When scheelite-type zirconium orthogermanate is calculated with r2SCAN, the clamped-ion permittivity ε_∞ computed with the r2SCAN functional is 4.53.

When the (101) surface of Al2SiTe [I-42d, tetragonal] is calculated with r2SCAN (remark: may be polar), the γ_surf is 0.82 J m⁻².

We ran PBEsol on NaSc2ZrO2N2 [R-3m, rhombohedral] and found that its net spin moment is 0.00 μ_B/atom.

We ran TASK on YCu3Te3 [R-3] and found that its theoretical difference between the minimum direct gap and the fundamental gap with the TASK functional is 0.45 eV.

We ran r2SCAN+rVV10 on Cd2AuInTe4 [Pmn2_1, orthorhombic] and found that its V/N is 33.7 Å³ per atom.

We ran r2SCANh, of the electrons alone, at long wavelengths on chalcopyrite BeSiAs2 and found that its birefringence is 0.016 and its refractive index is 3.025.

We ran HSE06 on Be2Si7S16 [I-42m, tetragonal] (temperature: 300) and found that its lattice thermal conductivity along the most conductive direction at 300 K from the Boltzmann transport equation with HSE06 is 7.26 W/mK, its average lattice thermal conductivity without isotope scattering at 300 K from the Boltzmann transport equation using HSE06 is 3.79 W/mK, its relative weight of the four-phonon channel in the scattering of phonons that carry heat, from HSE06-based Boltzmann transport at 300 K is 14.9 %, its HSE06 BTE mean free path Λ_50 at 50% thermal conductivity accumulation at 300 K is 28.4 nm, its lattice thermal conductivity along the a axis at 300 K from the Boltzmann transport equation with HSE06 is 2.01 W/mK and its κ_ph,b (300 K, HSE06 BTE) is 2.01 W/mK.

We ran Boltzmann equation in r2SCAN on tricesium phosphate [Pnma, orthorhombic] (temperature: 300) and found that its average phonon broadening relative to mode frequency at 300 K from the BTE with the r2SCAN functional is 21.40 %.

When the (100) surface of magnesium dioxide [Pa-3, cubic] is calculated with r2SCAN, the ionization potential is 5.93 eV.

When WBO3 [R-3c, rhombohedral] is calculated with r2SCAN+U, the V/N is 10.2 Å³ per atom.

When Li2ThAs2 [P-3m1] is calculated with HSE06 with spin-orbit coupling where it matters, averaged at 300 K, the average effective mass of holes with the HSE06 hybrid functional is 0.48 m0.

When PbPoSe3 [R3m] is calculated with r2SCAN+rVV10, the crystal density is 7.41 g/cm^3, the formation energy with respect to competing phases is 49 meV/atom and the cohesive energy is 3.03 eV per atom.

When the (10-13) surface of BaHfS3 [P63/mmc] is calculated with r2SCAN (remark: perhaps lowered by a distortion), the γ_surf is 0.68 J m⁻².

We ran r2SCAN+U on Ca2VO3 [P-3m1, trigonal] and found that its E_f is -2.90 eV per atom.

We ran r2SCAN+rVV10 on Sr2RuC18H18Cl6 [P-3, trigonal] and found that its bulk modulus is 47 GPa.

When MgO (Fm-3m) is measured, the volume is 9.33 Å³/atom (diffraction). When h-BN-type magnesia is calculated with HSE06, the V/N is 11.0 Å³ per atom.

We ran r2SCAN+rVV10 on Rb2ZnSnTe4 [C2/c, monoclinic] and found that its bulk modulus is 19 GPa.

When Zr3TiTa16N24 [C2/m, monoclinic] is calculated with r2SCAN, the G-modulus is 171 GPa and the Young's modulus is 430 GPa.

When Ag4Mn3O8 [P4_132, cubic] is calculated with r2SCAN, the V/N is 12.2 Å³ per atom.

When Cu3ScS4 [I-42m] is calculated with r2SCAN, the V/N is 19.2 Å³ per atom.

We ran r2SCAN on LiCuH2 [R-3m, rhombohedral] and found that its clamped-ion permittivity ε_∞ computed with the r2SCAN functional is 14.55.

We ran r2SCAN on Mg2AlF7 [P-1] (temperature: 300, grain: 20) and found that its lattice thermal conductivity along [001] at 300 K obtained by solving the BTE with r2SCAN force constants is 7.71 W/mK.

We ran r2SCANh on MgCdO2 [R-3m] and found that its V/N is 11.1 Å³ per atom.

When Ca2Sc4SiSe5 [P2/m, monoclinic] is calculated with r2SCAN, the G-modulus is 49 GPa and the Young's modulus is 120 GPa.

We ran r2SCAN+D4 on CuBS [R3m, rhombohedral] (temperature: 300) and found that its LTC in the direction of easiest heat flow at 300 K from the phonon Boltzmann equation at the r2SCAN level is 40.99 W/mK, its average lattice thermal conductivity κ_L at 300 K without isotope scattering (Boltzmann transport equation, r2SCAN) is 38.17 W/mK, its proportion of heat-carrying phonon scattering due to four-phonon interactions in an r2SCAN BTE calculation at 300 K is 20.5 %, its phonon mean free path at which the normalized cumulative κ_L reaches 0.5 (BTE with r2SCAN, T = 300 K) is 47.2 nm, its r2SCAN-BTE κ_l ∥ a at 300 K is 40.99 W/mK and its lattice thermal conductivity along the b axis at 300 K (BTE, r2SCAN) is 40.99 W/mK.

We ran r2SCAN on LiCa4Ga6Al6 [Im-3m] and found that its theoretical energy gap is 0.00 eV.

We ran r2SCAN on Ag6Ge4Si6P12S [I-43m, cubic] and found that its E_f is -0.14 eV per atom.

When Na6Cd9TiSn2O18 [C2] is calculated with r2SCAN, the G-modulus is 53 GPa and the Young's modulus is 138 GPa.

When Ca5YPbCBiO [Pmmm, orthorhombic] is calculated with revTPSS, the E_f is -1.09 eV per atom.

When CdGa2SnAs4 [I-4, tetragonal] is calculated with r2SCAN+rVV10, the E_f is -0.29 eV per atom.

When TaC (Fm-3m) is measured, the volume is 11.04 Å³/atom (diffraction). We ran r2SCAN+rVV10 on TaC [P63/mmc] and found that its V/N is 11.3 Å³ per atom.

When Cu6TaNbTe8 [F-43m, cubic] (temperature: 900, bands: hse06, carriers: electrons, doping: 19) is calculated with AMSET without the carriers' screening of phonons (r2SCAN's bands fitted to HSE06's, with spin-orbit coupling), the AMSET-predicted Seebeck coefficient α at 900 K for 10¹⁹ cm⁻³ electron doping is -513 uV/K, the peak n-type thermoelectric power factor S²σ at 900 K from AMSET is 14.7 μW/(cm K²), the AMSET-calculated best-axis power factor (PF) at 900 K, maximized over electron concentration is 14.7 μW/(cm K²), the n-type power factor anisotropy at 900 K (AMSET, best-axis peak over worst-axis value at the same doping) is 1.0 and the maximum figure of merit zT under electron doping at 900 K using an assumed lattice thermal conductivity is 1.08.